Computed values

Compound	Space group	Case	Method	Remark	Result	experimental value
chalcopyrite CGSe	-	-	r2SCAN with spin-orbit coupling	-	spin-orbit split-off energy ΔSO (r2SCAN) 0.141 eV; VB-edge spin splitting Δv from r2SCAN 3 meV; αR (VBM, r2SCAN) 0.15 eV Å; fraction of the valence-band-edge spin texture along a single axis (r2SCAN) 50 %; overall single-axis fraction of the VBM spin texture (r2SCAN) 50 %	-
Ag2In2SiSe6	Cc	-	DD-RSH-CAM with spin-orbit coupling	-	calculated E_gap 1.81 eV	band gap 1.76 eV (100 K, optical absorption edge)
Rb2Pd3S4	Fmmm	temperature: 600, bands: hse06, doping: 21	r2SCAN's bands fitted to HSE06's (with spin-orbit coupling)	-	HSE06+SOC band gap of the bands used (negative for band overlap) 2.20 eV	-
zirconium titanium sulfide (ZrTiS4)	P2/m, #10	-	r2SCAN+rVV10	-	calculated E_gap 0.51 eV	-
gamma-lithium iron dioxide	-	-	r2SCAN+U	-	volume 8.9 Å^3/atom	-
lithium titanium boride (Li4TiB4)	P-3m1, #164	-	r2SCAN	-	ρ_calc 1.73 g/cm^3; energy relative to competing phases 18 meV per atom; cohesive energy of the solid 4.44 eV per atom; density of states at the Fermi energy 0.22 per eV per atom	-
barium zinc molybdenum oxide (Ba2ZnMoO6)	Fm-3m, #225	-	r2SCAN with independent particles and HSE06's gap, where absorption reaches 1 per μm	by direct transitions alone, 0.24 eV above the indirect gap	photon energy at which the absorption coefficient reaches 1 μm⁻¹ 3.87 eV	-
MgCs2GeBr6	P63mc, #186	-	r2SCAN+rVV10	-	calculated E_gap 3.39 eV	-
Pt4SeS3	P-4m2, #115	temperature: 300	Boltzmann equation in PET-MAD, on a structure that the potential relaxed and DFT didn't	-	fractional contribution of the wave-like channel to κph at T = 300 K from the BTE using a machine-learning potential (MLP) 0.0 %; relative weight of the four-phonon channel in the scattering of phonons that carry heat, from MLIP-based Boltzmann transport at 300 K 9 %; MLIP-BTE mean free path Λ50 at 50% thermal conductivity accumulation at 300 K 154.1 nm	-
molybdenum beryllium carbide (MoBe2C2)	P63/mmc, #194	-	r2SCAN	-	formation energy from the elements -0.24 eV per atom	-
Ba-Hg compound BaHg2	P6/mmm, #191	-	r2SCAN	-	volume 32.2 Å^3/atom	-
InPbSeBr	R3m, #160	-	r2SCAN	-	net magnetic moment μ 0.00 μB/atom	-